CeNiSn [Pnma]
functional: PBE
density of electronic states g(E) within roughly 0.4 eV on either side of the Fermi level: 2.060 states/eV per atom

ZrTa₄C₅ [R-3m]
functional: PET-MAD-S 1.6 (machine-learned potential)
Voigt–Reuss–Hill shear modulus: 148.5 GPa
Hill-averaged Young's modulus: 371.2 GPa
elastic constant C11: 440.4 GPa
elastic constant C12: 136.9 GPa
elastic constant C13: 176.4 GPa
elastic constant C33: 371.6 GPa
measured: Ta0.8Zr0.2C (alloy, Fm-3m): Young's modulus = 520 GPa (nanoindentation); ZrTa4C5 (Fm-3m): shear modulus = 178 GPa (298 K, about 91% dense)

GeSi₅N₈ [R-3m], +0.75% biaxial strain in the (0001) plane
functional: GFN1-xTB (tight binding)
calculated VBM–CBM gap: 2.0 eV

Hg₅SeTe₄ [Cm], +1% biaxial strain in the (001) plane
functional: Stillinger-Weber (force field)
volume: 33 Å^3/atom

NaTaN₂ [R-3m]
functional: TPSS
calculated minimum direct band gap: 1.051 eV

3R-cuprous aluminate, +1.6% biaxial strain in the (0001) plane, other dimensions held
functional: PBE
CBM effective mass: 0.67 m₀

In2SbBi [P4mm]
functional: LDA
density of electronic states g(E) within roughly 0.2 eV on either side of the Fermi level: 0.223 states/eV per atom
Fermi-surface average of vF: 6.597 10⁵ m/s

calcite-type iron carbonate
functional: PBE+U
remark: not the ground state
largest single-site spin moment (m_max): 3.788 μ_B
measured: ordered moment = 5 μB (calcite type, for Fe, neutron diffraction)

SiGe [P6₃mc], +3% shear strain between [11-20] and [1-100]
functional: GFN1-xTB (tight binding)
energy relative to the unstrained structure: 2.487 meV atom⁻¹
shear stress: 1.141 GPa

PtCo₂Ni [P3m1]
functional: PBEsol
density of electronic states g(E) within roughly 0.2 eV on either side of the Fermi level: 0.878 states/eV per atom
Fermi-surface average of vF: 3.546 10⁵ m/s
spin polarization ratio near the Fermi energy: -60.26 %
largest single-site spin moment (m_max): 1.752 μ_B

TiSiC₂ [R3m]
functional: B3LYP
calculated VBM–CBM gap: 2.5 eV

Mg4CuGaO6 [P2/m]
functional: PBEsol
E_f: -2.2 eV/atom

CoCuAl [P3m1]
functional: MACE-MPA-0 (machine-learned potential)
remark: without LO-TO splitting
highest phonon wavenumber at q = 0 (without LO–TO splitting): 283 cm-1

cubic STO, +0.5% uniaxial strain along [001]
functional: GW (G0W0 from PBE)
calculated VBM–CBM gap: 3.2 eV
measured: unstrained SrTiO3 (Pm-3m): band gap = 3.2 eV (bulk)

tetragonal tungsten(VI) oxide [P4/nmm]
functional: PBEsol
Voigt–Reuss–Hill shear modulus: 100.0 GPa
Hill-averaged Young's modulus: 254.6 GPa
elastic constant C11: 351.3 GPa
elastic constant C12: 207.4 GPa
elastic constant C13: 100.1 GPa

MgSnGe2Sb4 [Cm]
functional: r2SCAN
density of electronic states g(E) within roughly 0.2 eV on either side of the Fermi level: 0.339 states/eV per atom

mercury(II) oxide [P3₂21], -0.75% biaxial strain in the (0001) plane
functional: PBE+D3(BJ)
calculated VBM–CBM gap: 1.2 eV
measured: unstrained HgO (Pnma): band gap = 2.2 eV (at an unstated temperature)

WPCl [P-6m2]
functional: PBE+D3(BJ)
density ρ: 8.204 g/cm³
average nearest-neighbor distance: 2.503 angstrom
cell parameter a: 3.009 angstrom
length of lattice vector c: 12.92 angstrom
⟨dNN⟩ (Cl site, 3-fold coordination): 2.523 angstrom

SnSSe [P3m1], P3m1 order with 40% unlike pairs
functional: HSE06@PBE
calculated VBM–CBM gap: 1.0 eV
measured: SnSSe (alloy, P-3m1): band gap = 1.59 eV (nanostructure, diffuse reflectance)

Fe₆CoNi₅ [P4/mmm]
functional: MEAM (force field)
volume: 11 Å^3/atom

HfO2 [P3121]
functional: PBEsol
remark: doubtful
average nearest-neighbor distance: 1.932 angstrom
cell parameter a: 6.119 angstrom
length of lattice vector c: 6.715 angstrom
⟨dNN⟩ (Hf site, 4-fold coordination): 1.933 angstrom

HgZnS₂ [P3m1]
functional: LDA
remark: without LO-TO splitting
highest phonon wavenumber at q = 0 (without LO–TO splitting): 338 cm-1

Hg₂SSe [P3m1]
functional: revPBE+D3(BJ)
remark: without LO-TO splitting
highest phonon wavenumber at q = 0 (without LO–TO splitting): 243 cm-1

neodymium chromite [Pm-3m]
functional: PBEsol
remark: not the ground state
volume: 11 Å^3/atom
measured: volume = 11.77 Å³/atom (diffraction)